DFT results

Li4In2Al2Se3S5 (space group P1) was studied in DFT (r2SCAN), where its calculated energy gap equals 3.17 eV. MoTa2S2Se4 (space group #156) was studied in HSE06+D3(BJ) (remark: doubtful: it includes the strain energy of another functional's geometry), where its heat of formation equals -0.89 eV per atom. Hf4AuCu2Ga intermetallic (space group #166) was studied in DFT-PBEsol, where its heat of formation equals -0.27 eV per atom. Within r²SCAN+rVV10, C5H13N3O3 (space group P-1) (+2% biaxial strain in the (001) plane, other dimensions held) is found to have a calculated minimum direct band gap of 4.180 eV. Within DFT (r2SCAN), W4Ir2PtAg (space group Pmm2) (+0.5% biaxial strain in the (001) plane) is found to have a V/N of 15.4 Å3/atom. Within rVV10, CH4N2Se (space group #26) is found to have a calculated minimum direct band gap of 2.604 eV. Within DFT-PBEsol, CuK5O2Te (space group #123) is found to have a bulk modulus K of 25 GPa. Within DFT-PBEsol, VPt3Zn2 intermetallic (space group #123) is found to have a lattice constant a of 2.765 Å, a unit-cell parameter c of 10.95 Å, a crystal density of 15.22 g/cc and an average nearest-neighbor distance of 2.656 Å. Within DFT-PBEsol, tetragonal Cu2BaS2 (uniaxial [110] strain of +1.5%) is found to have a V/N of 18.6 Å3/atom. Experimentally, unstrained Cu2BaS2 (Pnma) has a volume of 19.51 Å³/atom (diffraction). Within PBEsol+SOC, NpSn3 (space group P4/mmm) is found to have a DOS within ~0.4 eV of EF of 1.448 states/eV per atom, a highest spin magnetic moment among all atomic sites of 3.213 μB and a largest absolute orbital contribution to an atom's magnetic moment of 2.891 μB. As measured, NpSn3 (Pm-3m) has an ordered moment of 0.28 μB (for Np). Within PET-OMAD-S (machine-learned potential), TaSn2S6 (tantalum tin sulfide) (space group #148) (remark: doubtful: it includes the strain energy of another functional's geometry) is found to have a heat of formation of -0.63 eV per atom. GdKSe2 (gadolinium potassium selenide) (space group #166) was studied in DFT-PBEsol, where its bulk modulus K equals 38 GPa. TiPt2Al5 intermetallic (space group #139) was studied in hybrid DFT (HSE06), where its V/N equals 15.1 Å3/atom. Within DFT (r2SCAN), NbTi3P2 (niobium titanium phosphide) (space group #107) is found to have a V/N of 14.9 Å3/atom. PtAg3 intermetallic (space group #221) was studied in vdW-DF-cx, where its average Fermi velocity equals 8.633 10⁵ m/s, its isotropic shear modulus μ (Hill approximation) equals 39.96 GPa, its polycrystalline Young's modulus (Hill) equals 109.7 GPa, its elastic stiffness constant C11 equals 165.9 GPa, its elastic stiffness constant C12 equals 132.2 GPa and its elastic stiffness constant C44 equals 70.29 GPa. HfBaSb2O8 (space group #12) ((001)-plane biaxial strain: -1.5%) was studied in DFT (LDA) (remark: doubtful), where its mh* (harmonic average over directions) equals 2.856 m_0. Within DFT (LDA), Pt2ZnPb2 intermetallic (space group #164) (cell parameters taken from Pt2ZnGa2) is found to have a calculated energy gap of 0.00 eV. Within HSEsol, Si2HCl5 (space group P21/c) (at 1 GPa) is found to have a conduction-band effective mass of 1.90 m_0. Ti4RuPt intermetallic (space group #123) was studied in MACE-MPA-0 (machine-learned potential), where its heat of formation equals -0.63 eV per atom. K2VCl3F (space group Immm) (spins ferromagnetic) was studied in DFT (r2SCAN), where its calculated energy gap equals 1.24 eV. Cu2HgSnSe2Te2 (space group P1) (P1 order with 50% unlike pairs) was studied in SOGGA (remark: doubtful: it includes the strain energy of another functional's geometry), where its heat of formation equals -0.11 eV per atom. chalcopyrite cadmium silicon arsenide was studied in DFT (r2SCAN), where its isotropic shear modulus μ (Hill approximation) equals 34.71 GPa, its polycrystalline Young's modulus (Hill) equals 89.05 GPa, its elastic stiffness constant C11 equals 104.9 GPa, its elastic stiffness constant C12 equals 49.35 GPa and its elastic stiffness constant C13 equals 54.67 GPa. Within DFT-PBEsol, Ba5Sb2OS (space group #123) is found to have a frequency of the lowest Γ-point optical mode (negative values denote imaginary frequencies) of -97.90 1/cm. Be7MgS5Se3 (space group #156) was studied in DFT-PBEsol, where its conduction-band effective mass equals 0.51 m_0. MoSbF6 (space group R-3) was studied in PBEsol+DMFT, where its largest paramagnetic-state d-shell local moment at long times equals 2.876 μB and its largest instantaneous d-shell moment m_inst equals 2.969 μB. C2N2S3 (space group #62) (cell parameters taken from C2N2Se3) was studied in r²SCAN+D3(BJ), where its average nearest-neighbor distance equals 1.442 Å and its mean radius of the first coordination shell around the sulfur site equals 1.879 Å. Pb7Se3Te4 (space group R-3m) (R-3m order with 29% unlike pairs) was studied in GFN1-xTB (tight binding), where its V/N equals 28.3 Å3/atom. CO2-III (space group Cmce) (at 2 GPa) was studied in MACE-MPA-0+D3(BJ) (machine-learned potential), where its V/N equals 13.8 Å3/atom. Experimentally, CO2 (Pa-3) at ambient pressure has a volume of 14.82 Å³/atom (150 K, diffraction). Within DFT-PBEsol, InAl4BP6 (space group Cm) is found to have a heat of formation of -0.33 eV per atom. Within r²SCAN+rVV10, C10H8Br2F2N2Pd (space group #2) (at 0.5 GPa) is found to have a lattice constant a of 6.647 Å, a unit-cell parameter b of 7.228 Å, a unit-cell parameter c of 7.317 Å, a crystal density of 2.651 g/cc, an average nearest-neighbor distance of 1.290 Å and an average of the 2 shortest interatomic distances from the Pd site of 2.016 Å. Within PET-OMAD-S (machine-learned potential), lithium selenide (space group #224) is found to have a V/N of 26.9 Å3/atom. As measured, Li2Se (Fm-3m) has a volume of 18.05 Å³/atom (diffraction). Ti4FeRh intermetallic (space group #123) was studied in DFT (r2SCAN), where its heat of formation equals -0.38 eV per atom.